Computed values

hexagonal K₂CO₃, +1.5% [0001] uniaxial strain by GGA-PBE => lattice parameter a 5.769 angstrom, cell parameter along the c axis 7.242 angstrom, volumetric mass density 2.199 g/cm³, mean NN distance 1.808 angstrom, shortest bond length from K to its first coordination sphere 2.717 angstrom, longest K bond length in the first coordination shell 2.907 angstrom; vs experimental value: unstrained K2CO3 (P21/c): density 2.43 g/cm³ (298 K); unstrained K2CO3 (α, P63/mmc): a = 5.7, c = 7.31 Å (823 K)
LaTiNO2 in Pmma by r²SCAN => lattice parameter a 5.622 angstrom, b-axis lattice constant 3.854 angstrom, cell parameter along the c axis 5.683 angstrom, volumetric mass density 6.279 g/cm³, mean NN distance 2.082 angstrom, shortest bond length from O to its first coordination sphere 1.950 angstrom
Co₃NiSi₈ in Cmmm, #65 by GGA-PBEsol => lattice parameter a 7.539 angstrom, b-axis lattice constant 10.64 angstrom, cell parameter along the c axis 3.758 angstrom, volumetric mass density 5.068 g/cm³, mean NN distance 2.294 angstrom, shortest bond length from Co to its first coordination sphere 2.289 angstrom
h-BN in P63/mmc, -2.4% uniaxial strain along [11-20] by rev-vdW-DF2 => lattice parameter a 2.506 angstrom, cell parameter along the c axis 6.536 angstrom, volumetric mass density 2.355 g/cm³, mean NN distance 1.430 angstrom, shortest bond length from B to its first coordination sphere 1.430 angstrom, longest B bond length in the first coordination shell 1.448 angstrom; vs experimental value: unstrained BN (graphite-like, P63/mmc): density 2.25 g/cm³ (crystal specific gravity); unstrained BN (hexagonal (h-BN), P63/mmc): a = 2.504, c = 6.66 Å
In2GaAlO6 in R3, -2.25% uniaxial strain along [1-100] by GGA-PBEsol => lattice parameter a 5.133 angstrom, cell parameter along the c axis 13.68 angstrom, volumetric mass density 6.639 g/cm³, mean NN distance 1.948 angstrom, shortest bond length from Ga to its first coordination sphere 1.929 angstrom, longest Ga bond length in the first coordination shell 2.116 angstrom
ABW-type CsAlSiO₄ by GGA-PBEsol => lattice parameter a 9.012 angstrom, b-axis lattice constant 9.402 angstrom, cell parameter along the c axis 5.424 angstrom, volumetric mass density 3.642 g/cm³, mean NN distance 1.853 angstrom, shortest bond length from Al to its first coordination sphere 1.742 angstrom; vs experimental value: a = 8.875, b = 9.414, c = 5.435 Å (diffraction, on the paper's own axes)
LiMnP₂O₇ in P2₁, #4 by PBE+U => lattice parameter a 4.803 angstrom, b-axis lattice constant 8.351 angstrom, cell parameter along the c axis 7.116 angstrom, interaxial angle β in the conventional cell 108.8 degrees
TaSbO₅ in I4mm, #107, at 3 gigapascals by GGA-PBEsol => lattice parameter a 5.284 angstrom, cell parameter along the c axis 9.091 angstrom, volumetric mass density 5.008 g/cm³, mean NN distance 1.889 angstrom, shortest bond length from O to its first coordination sphere 1.840 angstrom, longest O bond length in the first coordination shell 1.912 angstrom
PtNiGeSi in Pmn21, +2% uniaxial strain along [010] by GGA-PBE => lattice parameter a 3.491 angstrom, b-axis lattice constant 5.705 angstrom, cell parameter along the c axis 5.905 angstrom, volumetric mass density 10.01 g/cm³, mean NN distance 2.425 angstrom, shortest bond length from Ni to its first coordination sphere 2.381 angstrom
Ba₂SrPbO in P4/mmm, #123, +1.2% isotropic strain within the (001) plane by GGA-PBE => lattice parameter a 5.571 angstrom, cell parameter along the c axis 5.225 angstrom, volumetric mass density 5.995 g/cm³, mean NN distance 2.923 angstrom, shortest bond length from Pb to its first coordination sphere 3.819 angstrom, longest Pb bond length in the first coordination shell 3.940 angstrom
PdPtCo₂O₄ in C2/m, #12 by DFT-LDA => lattice parameter a 11.81 angstrom, b-axis lattice constant 2.783 angstrom, cell parameter along the c axis 4.814 angstrom, volumetric mass density 10.24 g/cm³, mean NN distance 1.892 angstrom, interaxial angle β in the conventional cell 97.82 degrees
KCoO₂ in Cmme, #67, -1% isotropic strain within the (110) plane by GGA-PBEsol => lattice parameter a 5.251 angstrom, b-axis lattice constant 5.331 angstrom, cell parameter along the c axis 7.809 angstrom, volumetric mass density 3.951 g/cm³, mean NN distance 2.026 angstrom, shortest bond length from Co to its first coordination sphere 1.735 angstrom; vs experimental value: unstrained KCoO2 (tetragonal, P4/nmm): density 3.65 g/cm³ (powder, directly measured, not X-ray density)
Er₂NiAs₂ in P6₃/mmc, #194 by GGA-PBE => lattice parameter a 4.077 angstrom, cell parameter along the c axis 14.08 angstrom; vs experimental value: a = 4.083, c = 13.724 Å (powder, X-ray diffraction)
Y2PdInSn4 in P4/mmm by GGA-PBEsol => lattice parameter a 4.594 angstrom, cell parameter along the c axis 8.639 angstrom, volumetric mass density 7.959 g/cm³, mean NN distance 3.108 angstrom
PtCoO₂ in R3̄m, #166 by GGA-PBEsol => lattice parameter a 2.809 angstrom, cell parameter along the c axis 17.72 angstrom, volumetric mass density 11.77 g/cm³, mean NN distance 1.912 angstrom; vs experimental value: a = 2.823, c = 17.808 Å (delafossite, hexagonal setting, powder XRD)
MnP-type PtGe in Pnma, +0.5% biaxial strain in the (001) plane by GGA-PBEsol => lattice parameter a 5.769 angstrom, b-axis lattice constant 3.720 angstrom, cell parameter along the c axis 6.056 angstrom, volumetric mass density 13.68 g/cm³, mean NN distance 2.489 angstrom, shortest bond length from Ge to its first coordination sphere 2.489 angstrom; vs experimental value: PtGe (Pnma): a = 5.719, b = 3.697, c = 6.084 Å (diffraction, on the paper's own axes)
Rb₂Co₃MnF₁₂ in R3̄m, #166 by PBE+U => lattice parameter a 7.319 angstrom, cell parameter along the c axis 18.48 angstrom
Mg₄GeSiO₈ in P3m1, #156 by r²SCAN => lattice parameter a 5.955 angstrom, cell parameter along the c axis 4.856 angstrom, volumetric mass density 3.630 g/cm³, mean NN distance 1.802 angstrom, shortest bond length from Si to its first coordination sphere 1.625 angstrom, longest Si bond length in the first coordination shell 1.656 angstrom
ordered Si₀.₅Sn₀.₅ in R3m, #160 by GGA-PBEsol => lattice parameter a 4.236 angstrom, cell parameter along the c axis 72.76 angstrom, volumetric mass density 4.526 g/cm³, mean NN distance 2.594 angstrom, shortest interatomic distance involving Sn 2.593 angstrom
SnZnS2 in P-6m2 by rev-vdW-DF2 => lattice parameter a 3.835 angstrom, cell parameter along the c axis 17.18 angstrom, volumetric mass density 3.769 g/cm³, mean NN distance 2.439 angstrom
HfCoNiSi₂ in I4̄m2, #119 by GGA-PBEsol => lattice parameter a 3.688 angstrom, cell parameter along the c axis 9.629 angstrom, volumetric mass density 8.935 g/cm³, mean NN distance 2.356 angstrom
ordered GaTe₀.₅Se₀.₅ in R3̄m, #166 by GGA-PBEsol => lattice parameter a 3.968 angstrom, cell parameter along the c axis 19.53 angstrom, volumetric mass density 6.473 g/cm³, mean NN distance 2.782 angstrom, shortest bond length from Te to its first coordination sphere 2.870 angstrom, longest Te bond length in the first coordination shell 2.870 angstrom
GeYSbS₄ in I4̄m2, #119, at 1 gigapascals by GGA-PBEsol => lattice parameter a 5.395 angstrom, cell parameter along the c axis 10.65 angstrom, volumetric mass density 4.410 g/cm³, mean NN distance 2.667 angstrom, shortest bond length from Ge to its first coordination sphere 2.625 angstrom, longest Ge bond length in the first coordination shell 2.698 angstrom
InAuSb₂ in P3m1, #156 by GGA-PBEsol => lattice parameter a 4.272 angstrom, cell parameter along the c axis 7.804 angstrom, volumetric mass density 7.476 g/cm³, mean NN distance 2.693 angstrom